Computed values

DFT-r2SCAN gives Co2NiCu2Al5 (No. 8) (in the unit cell of Ru2NiCu2Al5) a near-Fermi-level density of states (DOS, window half-width ≈ 0.2 eV) of 0.466 states/eV per atom. DFT-r2SCAN predicts that LiNCO (No. 160) has a calculated energy gap of 5.35 eV. optB88-vdW predicts that TiSnS4 (No. 10) has a near-Fermi-level density of states (DOS, window half-width ≈ 0.2 eV) of 0.205 states/eV per atom. r2SCAN+SOC predicts that Zr3Rh2Pt (No. 123) has a calculated energy gap of 0.00 eV. DFT-PBEsol gives ordered Si0.125Ge0.875P2 (No. 148) an atomic volume of 17.2 Å^3/atom. HSE06+D3(BJ) gives C10H18Br2N4Te2Sn (P-1) a calculated E_g^dir of 3.580 eV. DD-RSH-CAM gives Na2ZnSnSe4 (I-42m) (at 4 GPa) a calculated energy gap of 2.66 eV. HSE12 predicts that RhSn2 (No. 64) (+1% uniaxial strain parallel to [100]) has a ΔE vs. the undeformed cell of 0.825 meV per atom and a uniaxial stress σ (positive in tension) of 1.512 GPa. WC predicts that Cd2Pb2Se3Te (No. 156) has a strong-absorption edge at α = 10 × 10⁴ cm⁻¹ of 1.661 eV, a reflectance at 589 nm of 31.36 %, an index of refraction n for 589 nm light of 3.206, an Im(ñ) at 589 nm of 0.997, an index of refraction n for 193 nm light of 1.296 and an Im(ñ) at 193 nm of 1.843. PBEsol+DMFT gives CsNiRhCl6 (P-31m) a largest screened d-shell local moment in the paramagnetic phase of 1.838 μB and a maximum equal-time d-shell moment of 1.879 μB. DFT-PBEsol predicts that Ce2CuO4 (No. 139) has a volumetric mass density of 7.495 g/cm^3, a mean distance to the closest neighbouring atom of 2.170 Å, an a of 3.921 Å, a unit-cell edge length c of 11.75 Å and an average distance from the Ce site to its 8 nearest neighbors of 2.456 Å. SCAN+rVV10 predicts that ScVIr6 (No. 123) ([100], [001] shear strain component = +2.25%) has a near-Fermi-level density of states (DOS, window half-width ≈ 0.2 eV) of 0.706 states/eV per atom. DFT (LDA) predicts that CuMgAlSe3 (No. 8) has a calculated E_g^dir of 0.632 eV. DFT-PBEsol predicts that ZrSc2Pt3Hg3 (No. 38) has an atomic volume of 18.7 Å^3/atom. r2SCAN+rVV10 predicts that ordered Tl2S0.5Se0.5 (No. 12) (-2.4% (010) biaxial strain, out-of-plane dimension fixed) has a mean distance to the closest neighbouring atom of 2.904 Å, a min. S–1NN distance of 2.859 Å and a longest S–neighbour distance in the first coordination sphere of 2.932 Å. DFT-PBEsol gives Ba2LaAcO4I2 (No. 38) a strong-absorption edge at α = 10 × 10⁴ cm⁻¹ of 4.345 eV, a reflectance at 589 nm of 15.23 %, an index of refraction n for 589 nm light of 2.280, an Im(ñ) at 589 nm of 0.000, an index of refraction n for 193 nm light of 2.179 and an Im(ñ) at 193 nm of 1.551. DFT (LDA) gives Ba2SrMoO6 (Fm-3m) a calculated energy gap of 2.16 eV. BLYP gives Co8P8Te5Se3 (No. 1) (biaxial ε_∥ = -3%, (001) plane) a calculated E_g^dir of 0.626 eV. DFT-r2SCAN gives PdNi5Te6Se2 (No. 160) (P = 1.5 GPa) an a of 7.384 Å, a unit-cell edge length c of 18.52 Å, a volumetric mass density of 7.541 g/cm^3, a mean distance to the closest neighbouring atom of 2.451 Å, a min. Pd–1NN distance of 2.431 Å and a longest Pd–neighbour distance in the first coordination sphere of 2.562 Å. PET-OMat-S (machine-learned potential) gives Hf3Pd (No. 223) an isotropic aggregate V_P of 3.445 km/s, a polycrystalline shear wave velocity of 1.480 km/s and a Debye temperature (elastic) of 183.2 K. PET-OMat-S (machine-learned potential) gives CsPbCO3H (P-6m2) (at 4.5 GPa) an atomic volume of 16.8 Å^3/atom. DFT-PBEsol gives uranium trisilicide (No. 221) a B_0 of 147 GPa. SevenNet-l3i5 (machine-learned potential) predicts that BaFeGeO6 (P312) has a C44 of 28.72 GPa, a VRH Poisson's ratio of 0.349, an isotropic aggregate V_P of 5.108 km/s, a polycrystalline shear wave velocity of 2.462 km/s and a Debye temperature (elastic) of 339.3 K. DFT (LDA) predicts that CuAsTe3 (No. 36) has an atomic volume of 27.2 Å^3/atom. DFT-PBEsol gives Cd4S2SeTe (P3m1) a heat of formation of -0.51 eV/atom. mBEEF predicts that β-wolfram has an atomic volume of 15.7 Å^3/atom. Experimentally, W (Pm-3n) has a volume of 16.42 Å³/atom (diffraction). PET-OMat-S (machine-learned potential) predicts that Ti4Al2Sn5Ge (No. 8) has a heat of formation of -0.25 eV/atom. DFT-r2SCAN predicts that MnSnGe (No. 107) (ferromagnetic alignment) has a magnetization M of 0.90 μB per atom. PET-OMAD-S (machine-learned potential) gives ordered Mg0.25Zn0.75Se (No. 9) a Hill shear modulus of 22.32 GPa, a VRH-averaged elastic modulus E of 59.20 GPa, a highest Gamma-point phonon wavenumber of the calculated cell of 300.9 cm^-1, an energy relative to the Cm ordering with 42% unlike pairs of -1.337 meV per atom, a VRH Poisson's ratio of 0.326 and an isotropic aggregate V_P of 4.254 km/s. DFT-r2SCAN predicts that TiFePd2 (I4/mmm) (remark: doubtful) has a volumetric mass density of 9.160 g/cm^3, a mean distance to the closest neighbouring atom of 2.724 Å, an a of 3.867 Å, a unit-cell edge length c of 7.675 Å and an average distance from the Pd site to its 12 nearest neighbors of 2.727 Å. DFT-r2SCAN gives Lu4FeZn3 (No. 123) a heat of formation of -0.22 eV/atom. AM05 predicts that cubic perovskite SnTiO3 (relaxed from Pm-3m) has a heat of formation of -2.28 eV/atom.